* Rh₅NiCu₄ in #156: HSE06 calculated E_gap 0.0 eV
* ZrMoCN in #160: rSCAN (remark: doubtful: it includes the strain energy of another functional's geometry) enthalpy of formation -0.9 eV/atom
* Rh₄Zn₃Sn in #139: r2SCAN D_calc 10.71 g/cc, nearest-neighbor distance averaged over all atoms 2.604 Å, lattice parameter a 4.312 Å, lattice constant c 12.12 Å, mean Sn-site bond distance (CN = 8) 2.655 Å
* fct CoPt, -2.25% biaxial strain in the (001) plane, other dimensions held: HSE03 (remark: doubtful: the run may have ended in a false, metastable or unconverged electronic or spin state) net magnetization 1.3 μ_B/atom; vs observed: unstrained CoPt (P4/mmm): net moment = 1.2 μB/atom
* MoNi₇ in #225, -3% biaxial strain in the (001) plane: PBEsol net magnetization 0.2 μ_B/atom
* NiGeF4 in C2/c, at 3 GPa: HISS calculated E_gap 5.4 eV
* Cs₂CoSeSF in #8: r2SCAN+rVV10 (remark: doubtful) average electron effective mass 0.89 m0
* Mn₃Pd₄In in #139: PET-OMat-S (machine-learned potential) (remark: not the ground state) bulk modulus B 123 GPa
* Mg₅SeTe₄ in #82: WC orientationally averaged effective hole mass (harmonic average) 0.440 m0
* FePdNi6 in P4/mmm: WC net magnetization 0.8 μ_B/atom
* RbScTe2 in R-3m: MS1 orientationally averaged effective hole mass (harmonic average) 0.342 m0
* L12 Ni₃Si, +1.2% shear strain between [110] and [001]: OFR2 calculated E_gap 0.0 eV; vs observed: unstrained Ni3Si (Pm-3m): band gap = 0 eV (metallic, no gap)
* SiSn in P63mc, +1% biaxial strain in the (0001) plane: GFN1-xTB (tight binding) volume 28 Å³/atom
* HfZrTiVS₈ in #10, on the lattice of HfZrTiSnS8: HSE06 net magnetization 0.1 μ_B/atom
* Cs₂AgBiBr₆ double perovskite, +2.4% biaxial strain in the (001) plane: HSE06@PBE calculated min. direct gap 3.206 eV; vs observed: Cs2AgBiBr6 (Fm-3m): smallest direct gap = 2.5 eV (film, optical absorption)
* LaPt₂Ge₂ in #139, on the lattice of UPt2Ge2: HSE06 calculated E_gap 0.0 eV; vs observed: unstrained LaPt2Ge2 (P21/c): band gap = 0 eV (a metal, no gap)
* ZrNi₄Au₄ in #139: LDA (remark: doubtful: it includes the strain energy of another functional's geometry) enthalpy of formation -0.1 eV/atom
* Ti₂C in #164: RPA@r2SCAN enthalpy of formation -0.6 eV/atom
* cubic GeTe, at 4 GPa: PBEsol volume 24 Å³/atom; vs observed: GeTe (Fm-3m) at ambient pressure: volume = 27.16 Å³/atom (diffraction)
* SnPt2O6 in C2/m: SevenNet-l3i5+D3(BJ) (machine-learned potential) volume 13 Å³/atom
* CsCaSbCl₆ in #149: DD-r2SCANH calculated E_gap 6.0 eV
* Ti₂NbRu₃ in #38: PBEsol enthalpy of formation -0.2 eV/atom
* YBiO2Se in Cmcm, -1.2% biaxial strain in the (100) plane: PET-OMAD-S (machine-learned potential) strain-induced change in total energy 2.862 meV atom⁻¹, average of the two in-plane principal stresses (tension taken as positive) -2.183 GPa
* Zr₄Te₅S in #12, +3% biaxial strain in the (010) plane, other dimensions held: LDA (remark: doubtful) electronic DOS in a window of about ±0.2 eV centered on the Fermi energy 0.371 states/eV per atom
* Hf₅CrMn₆ in #71: MACE-MPA-0 (machine-learned potential) volume 15 Å³/atom
* C₂I₄O₂Pt₂ in #15, at 1 GPa: r2SCAN+D3(BJ) calculated min. direct gap 1.848 eV
* MgMnRu₄Ga₂ in #123: LDA electronic DOS in a window of about ±0.2 eV centered on the Fermi energy 0.866 states/eV per atom, near-EF spin polarization 13.21 %, largest atomic spin magnetic moment 2.298 μ_B, magnetocrystalline anisotropy energy E_MCA (positive favors an easy axis) 0.019 meV atom⁻¹, uniaxial magnetocrystalline anisotropy constant Ku (positive for easy axis) 0.236 MJ/m³, orbital magnetic moment μL of the most magnetic species 0.040 μ_B
* LiIn₇ in #225: r2SCAN-L (remark: doubtful) electronic DOS in a window of about ±0.2 eV centered on the Fermi energy 0.425 states/eV per atom
* NiAg5 in Cmmm: PBEsol+DMFT largest local d moment surviving at long times in the paramagnet 0.454 μ_B, largest instantaneous d-shell moment m_inst 0.993 μ_B, quasiparticle mass enhancement 1/Z 2.025
* Pb8SSe7 in P-6m2: vdW-DF (remark: doubtful: it includes the strain energy of another functional's geometry) enthalpy of formation -0.6 eV/atom
* VPdPt in Pmmm: PBEsol volume 14 Å³/atom
* Mo₂Hf₂C₃ in #160: r2SCAN enthalpy of formation -0.5 eV/atom